Simulation summary

Mg4InPTe4 (Imm2) by HSE06 hybrid DFT -> theoretical E_gap 2.26 eV
KAc2SbTe2 (P-3m1) by r2SCAN+rVV10 -> theoretical E_gap 1.13 eV
Os4ZnAl6Si (osmium zinc aluminum silicide) (P2_1) by an optimally tuned hybrid with spin-orbit coupling -> theoretical E_gap 0.83 eV
Cs2LiCuTe2 (cesium lithium copper telluride) (Ibam) by HSE06 hybrid DFT -> theoretical E_gap 2.11 eV
Ac3InO (actinium indium oxide) (Pm-3m) by revTPSS -> theoretical E_gap 0.00 eV
RbLiHfO3 (rubidium lithium hafnium oxide) (C2/c) by r2SCAN meta-GGA -> theoretical E_gap 5.06 eV
BaYAgSeS2 (P21/m) by DD-RSH-CAM with spin-orbit coupling -> theoretical E_gap 1.99 eV
AgBeGaTe3 (silver beryllium gallium telluride) (Cm) by HSE06 hybrid DFT -> theoretical E_gap 1.23 eV
MgScReN4 (magnesium scandium rhenium nitride) (Imma), start: r²SCAN by GW (G0W0@r2SCAN) -> theoretical E_gap 2.83 eV
La2ThHfO7 (lanthanum thorium hafnium oxide) (Cmcm) by HSE06 hybrid DFT -> theoretical E_gap 5.12 eV
Mn5Rh4Au4Si (manganese rhodium gold silicide) (Cmmm) by r2SCAN meta-GGA -> theoretical E_gap 0.00 eV
RbK2Tl2In2I7 (I4/mmm) by DD-r2SCANH with spin-orbit coupling -> theoretical E_gap 2.94 eV
Sr9In2As6Te3 (C2/m) by r2SCAN+rVV10 -> theoretical E_gap 1.09 eV
PtVO4 (I41md) by HSE06 hybrid DFT -> theoretical E_gap 2.09 eV
K4Pd2GeSi9S24 (P4/n) by HSE06 hybrid DFT -> theoretical E_gap 2.72 eV
Rh-Au-Be compound Rh7Au5Be10 (R-3m) by HSE06 hybrid DFT -> theoretical E_gap 0.00 eV
FeB-type YPt by DFT (PBEsol) -> theoretical E_gap 0.00 eV
PbIn6Hf(BO3)8 (R-3), start: r²SCAN by GW (G0W0@r2SCAN) -> theoretical E_gap 4.74 eV
Fe4AlB4 (Immm) by r2SCAN meta-GGA -> theoretical E_gap 0.00 eV
Ca2Zn2As2S (R-3m) by G0W0 with spin-orbit coupling -> theoretical E_gap 1.86 eV
NaGaAlAsTe2 (Pmm2) by G0W0 with spin-orbit coupling -> theoretical E_gap 1.59 eV
scheelite-type rubidium periodate, spin polarisation off by r2SCAN+rVV10 -> theoretical E_gap 3.29 eV
Cd4Te3Se (I-42m) by HSE06 hybrid DFT -> theoretical E_gap 1.43 eV
Sr7Ag7CuHg(AsO4)8 (P1) by r2SCANh -> theoretical E_gap 1.62 eV
TlMg3Cd4Zn8Se16 (P-42m) by HSEsol -> theoretical E_gap 0.39 eV
TbBiCu2O2S2 (P4mm) by HSE06 hybrid DFT (remark: 4f levels left out) -> theoretical E_gap 1.74 eV
NaBa2IO6 (Fm-3m) by HSE06 hybrid DFT -> theoretical E_gap 4.52 eV
Lu15IrO24 (lutetium iridium oxide) (C2) by r2SCAN meta-GGA -> theoretical E_gap 2.10 eV
Be2GeSiAs4 (C2) by HSE06 hybrid DFT -> theoretical E_gap 1.53 eV
alumina (Al2O3) (Pm) by HSE06 hybrid DFT -> theoretical E_gap 4.72 eV [experiment: Al2O3 (corundum (alpha), R-3c): optical gap 8.8 eV (300 K, optical spectroscopy)]
MnFe3GeAs3 (Pm) by r2SCAN meta-GGA -> theoretical E_gap 0.00 eV
Ca2MgTeO6 (P2_1/c) by HSE06 hybrid DFT -> theoretical E_gap 5.29 eV